When HfCu4Au (space group F-43m) is calculated with r2SCAN+rVV10, the average DOS within approximately ±0.2 eV of the Fermi level is 0.485 states/eV per atom.
We ran r2SCAN-L on MoAg2Cu (space group I4/mmm) and found that its average DOS within approximately ±0.2 eV of the Fermi level is 1.135 states/eV per atom and its average v_F is 2.118 10⁵ m/s.
We ran HISS+SOC on In2Te (space group Cmcm) (+2% biaxial strain in the (100) plane, other dimensions held) and found that its average DOS within approximately ±0.2 eV of the Fermi level is 0.272 states/eV per atom, its strain energy per atom is 4.130 meV per atom and its mean in-plane stress σ_∥ (positive = tensile) is 1.049 GPa.
We ran SCAN on SrPt4Ag (space group F-43m) and found that its average DOS within approximately ±0.2 eV of the Fermi level is 0.568 states/eV per atom.
We ran optB88-vdW on Hf2Se (space group P63/mmc) and found that its average DOS within approximately ±0.2 eV of the Fermi level is 0.380 states/eV per atom.
When LaMn2AlGaGe (space group P4mm) is calculated with HSE (remark: doubtful: it relaxed to a cell whose proportions differ from the given one's by over 8%), the average DOS within approximately ±0.2 eV of the Fermi level is 0.202 states/eV per atom, the spin polarization ratio near the Fermi energy is 28.11 %, the C11 is 107.3 GPa, the C12 is 14.93 GPa, the C13 is 48.19 GPa and the C33 is 115.5 GPa.
When Co2FeSn (space group P4/mmm) is calculated with HSE, the average DOS within approximately ±0.2 eV of the Fermi level is 0.196 states/eV per atom, the spin polarization ratio near the Fermi energy is 16.26 %, the VRH shear modulus G is 88.59 GPa, the Hill Young's modulus E_H is 218.2 GPa, the C11 is 270.1 GPa and the C12 is 43.51 GPa.
When D022 TaNi3 (-2.4% biaxial strain in the (100) plane) is calculated with r2SCAN+SOC, the average DOS within approximately ±0.2 eV of the Fermi level is 0.374 states/eV per atom, the average v_F is 4.424 10⁵ m/s, the strain energy per atom is 14.07 meV per atom and the mean in-plane stress σ_∥ (positive = tensile) is -8.118 GPa.
When Mg3Ca (space group Pm-3m) (on the lattice of Mg3Y) is calculated with HSE, the average DOS within approximately ±0.2 eV of the Fermi level is 0.499 states/eV per atom.
We ran DFT-LDA on TaMoCo4 (space group F-43m) and found that its average DOS within approximately ±0.2 eV of the Fermi level is 1.734 states/eV per atom.
We ran DFT-LDA on Al3PAs2 (space group I4/mmm) and found that its average DOS within approximately ±0.2 eV of the Fermi level is 0.386 states/eV per atom.
When Y3GaSe2 (space group Immm) (+1% biaxial strain in the (001) plane) is calculated with revTPSS, the average DOS within approximately ±0.2 eV of the Fermi level is 0.238 states/eV per atom.
When Ca2Co3Au (space group R-3m) (-2% biaxial strain in the (10-10) plane) is calculated with DFT-LDA, the average DOS within approximately ±0.2 eV of the Fermi level is 0.899 states/eV per atom, the spin polarization ratio near the Fermi energy is -56.14 % and the maximum spin magnetic moment on a single atom is 1.327 μ_B.
We ran HSE on Mg3Sc2Ru (space group P4/mmm) and found that its average DOS within approximately ±0.2 eV of the Fermi level is 0.361 states/eV per atom.
We ran LAK on Re5Ga (space group Cmmm) (+3% biaxial strain in the (100) plane, other dimensions held) and found that its average DOS within approximately ±0.2 eV of the Fermi level is 0.886 states/eV per atom.
When CoGe2 (space group P-62m) is calculated with r²SCAN, the average DOS within approximately ±0.2 eV of the Fermi level is 0.590 states/eV per atom and the maximum spin magnetic moment on a single atom is 1.074 μ_B.
When MnAu5 (space group P-62m) is calculated with DFT-LDA, the average DOS within approximately ±0.2 eV of the Fermi level is 0.454 states/eV per atom, the spin polarization ratio near the Fermi energy is -31.74 % and the maximum spin magnetic moment on a single atom is 3.836 μ_B.
We ran r2SCAN-L on Nb4C2SiSn (space group P-6m2) and found that its average DOS within approximately ±0.2 eV of the Fermi level is 0.501 states/eV per atom.
When MgGa (space group P-6m2) is calculated with r²SCAN, the average DOS within approximately ±0.2 eV of the Fermi level is 0.342 states/eV per atom and the average v_F is 12.77 10⁵ m/s.
We ran TPSS on Al4N3As (space group Pmm2) and found that its average DOS within approximately ±0.2 eV of the Fermi level is 0.100 states/eV per atom.
When Nb3As (space group Pm-3n) is calculated with GGA-PBEsol (remark: doubtful), the average DOS within approximately ±0.2 eV of the Fermi level is 0.553 states/eV per atom.
When KIn4 (space group I4/mmm) is calculated with GGA-PBEsol, the average DOS within approximately ±0.2 eV of the Fermi level is 0.294 states/eV per atom, the isotropically averaged Drude plasma energy is 4.686 eV, the ab-plane unscreened plasma frequency is 5.349 eV, the ω_p ∥ c is 2.941 eV, the product of resistivity and electron mean free path, averaged over directions is 22.39 10⁻¹⁶ Ω m² and the resistivity–mean free path product in the basal plane is 17.44 10⁻¹⁶ Ω m².
We ran DFT-LDA on BaMgZn (space group P4/nmm) (remark: doubtful: the average over energy may be far from the value at the Fermi level itself, and can even change the other way) and found that its average DOS within approximately ±0.2 eV of the Fermi level is 0.760 states/eV per atom.
We ran GGA-PBEsol on BaCuAs (space group P-6m2) and found that its average DOS within approximately ±0.2 eV of the Fermi level is 0.350 states/eV per atom, its average v_F is 1.683 10⁵ m/s, its VRH shear modulus G is 37.35 GPa, its Hill Young's modulus E_H is 92.64 GPa, its C11 is 123.7 GPa and its C12 is 39.81 GPa.
We ran TPSS on Ga4AlN4P (space group R3m) and found that its average DOS within approximately ±0.2 eV of the Fermi level is 0.077 states/eV per atom.
We ran TASK on tetragonal SrRuO3 (space group I4/mcm) (+1% biaxial strain in the (110) plane, other dimensions held) and found that its average DOS within approximately ±0.2 eV of the Fermi level is 0.277 states/eV per atom, its spin polarization ratio near the Fermi energy is -68.64 % and its maximum spin magnetic moment on a single atom is 1.630 μ_B. Experimentally, unstrained SrRuO3 (Pnma) has an ordered moment of 1.4 μB (for Ru, neutron powder diffraction).
When TbFe2B2 (space group I4/mmm) is calculated with HSE12, the average DOS within approximately ±0.2 eV of the Fermi level is 0.551 states/eV per atom, the spin polarization ratio near the Fermi energy is -59.29 % and the maximum spin magnetic moment on a single atom is 6.021 μ_B.
When RhPdCuAl (space group F-43m) (at 6 GPa) is calculated with WC, the average DOS within approximately ±0.2 eV of the Fermi level is 0.270 states/eV per atom and the average v_F is 6.398 10⁵ m/s.
We ran r2SCAN-L on LaRh2B2N (space group I4/mmm) and found that its average DOS within approximately ±0.2 eV of the Fermi level is 0.170 states/eV per atom.
We ran SCAN+rVV10 on Ru3Zn (space group P-6m2) (+1% biaxial strain in the (10-10) plane) and found that its average DOS within approximately ±0.2 eV of the Fermi level is 0.517 states/eV per atom and its average v_F is 5.374 10⁵ m/s.
When Ti2PdAg (space group Fm-3m) is calculated with DFT-LDA, the average DOS within approximately ±0.2 eV of the Fermi level is 1.682 states/eV per atom, the average v_F is 2.261 10⁵ m/s and the maximum spin magnetic moment on a single atom is 0.000 μ_B.
We ran HSE on PtSi (space group P4/nmm) and found that its average DOS within approximately ±0.2 eV of the Fermi level is 0.097 states/eV per atom.